{"compound": "Lu5Rh3", "space_group": "P6_3/mcm", "method": "DFT-r2SCAN", "remark": "the magnetic order is undecided", "magnetization M [μ_B/atom]": 0.1}
{"compound": "elpasolite K2NaVF6", "method": "DFT-r2SCAN", "remark": "the magnetic order is undecided", "maximum atomic magnetic moment μ_max [μB]": 1.51, "magnetization [T]": 0.16, "energetic preference for ferromagnetism over the lowest-lying alternative ordering [meV per magnetic atom]": 0.0}
{"compound": "Tl3SbO3", "space_group": "P6_3mc", "method": "r2SCAN+rVV10", "density [g/cm^3]": 8.87, "cohesive energy E_c [eV per atom]": 3.58}
{"compound": "VMoNF5", "space_group": "P4cc", "method": "r2SCAN+rVV10", "heat of formation [eV per atom]": -2.5}
{"compound": "AlAsO3", "space_group": "R-3", "method": "r2SCAN+D4", "density [g/cm^3]": 4.02, "energy above the lowest-energy combination of other phases [meV/atom]": 2}
{"compound": "La3SbSe3", "space_group": "C2", "system": "pH: 7", "method": "a Pourbaix diagram (r2SCAN+rVV10, with tabulated energies of ions and oxides)", "energy above the Pourbaix hull at pH = 7 and E = 0 V [eV per atom]": 0.77, "atomic fraction lost to dissolution or gas evolution at pH 7 and 0 V (excluding O and H) [%]": 64, "volume of O-bearing solid corrosion products normalized to the volume of material consumed (pH 7, 0 V)": 0.0}
{"compound": "CsNbF6", "space_group": "Fm-3m", "method": "DFT-PBE", "calculated bandgap energy [eV]": 5.7}
{"compound": "KZnP", "space_group": "P63/mmc", "method": "DFT-r2SCAN", "mean atomic volume [Å^3/atom]": 24, "observed": "volume 24.48 Å³/atom (diffraction)"}
{"compound": "KClO4", "space_group": "P4_12_12", "system": "no spin", "method": "DFT-r2SCAN", "density [g/cm^3]": 2.61, "cohesive energy E_c [eV per atom]": 2.98, "observed": "KClO4 (rhombic, Pnma): density 2.52 g/cm³ (283 K)"}
{"compound": "Mg2BN2H", "space_group": "C2/m", "method": "DFT-HSE06", "calculated minimum direct band gap [eV]": 4.35}
{"compound": "CsPbSb", "space_group": "Imm2", "method": "DFT-r2SCAN", "mean atomic volume [Å^3/atom]": 43}
{"compound": "SrLa2Pt2", "space_group": "P4/mbm", "method": "DFT-PBE", "heat of formation [eV per atom]": -0.9}